compound, symmetry, system, functional, volume [Å³ per atom], measured
Rb2MoCl6, Fm-3m, -, PBEsol, 26.8, -
Sc3Ga2N5, C2/m, -1.5% biaxial strain in the (100) plane, PBEsol, 10.3, -
Hf3Zr, Pmm2, +1.2% (010) biaxial strain, PET-OMat-S (machine-learned potential), 23.0, -
In2GaP3, Imm2, -, PBEsol, 23.5, -
TiNb3Ru4, Cmmm, -2% uniaxial strain along [100], PBE, 15.5, -
Ta3Hf4ZrSi8, Pmm2, -, r2SCAN+D3(BJ), 16.8, -
ideal β-cristobalite germanium oxide, -, +2% (110) biaxial strain, PET-OMat-S (machine-learned potential), 21.7, unstrained GeO2 (P42/mnm): volume = 9.22 Å³/atom (diffraction)
hafnium zirconate, Cmmm, -, LDA, 12.2, -
YAgGe, P-62m, -, r²SCAN, 20.6, -
MgZn3O4, Amm2, -, WC, 12.4, -
SnF2, P41212, +0.8% uniaxial strain along [100], PET-OMat-S (machine-learned potential), 19.4, unstrained SnF2 (P212121): volume = 18.11 Å³/atom (diffraction)
Zn2GaAl3O8, R-3m, -, MACE-MPA-0 (machine-learned potential), 10.0, -
HfZr4N5, I4/m, -, LAK, 12.3, -
PtAl2, P4/mmm, -, PET-MAD-S 1.6 (machine-learned potential), 17.5, PtAl2 (Fm-3m): volume = 17.20 Å³/atom (diffraction)
Pb6SeS2Te3, P31m, -, r²SCAN, 39.4, -
MoRe2O9, P4/mmm, -, PBEsol, 13.4, -
WMoS3Se, P3m1, -1.5% biaxial strain in the (0001) plane, SevenNet-l3i5+D3(BJ) (machine-learned potential), 17.6, -
rock-salt YP, Fm-3m, -, r²SCAN, 22.9, volume = 22.69 Å³/atom (diffraction)
Mg2Cd3SeTe4, R3m, -, PBE, 34.1, -
CdZnNbVO7, P1, -1% (001) biaxial strain, PBE, 14.4, -
cubic rubidium lead tribromide, Pm-3m, -, MACE-MPA-0 (machine-learned potential), 43.1, -
LaCrO3, R-3c, +0.75% uniaxial strain along [0001], MACE-MPA-0 (machine-learned potential), 12.3, unstrained LaCrO3 (R-3c): volume = 11.79 Å³/atom (diffraction)
Pb2SSe, R-3m, -, PW91, 28.9, -
Ga4Se3S, P3m1, -, rev-vdW-DF2, 24.1, -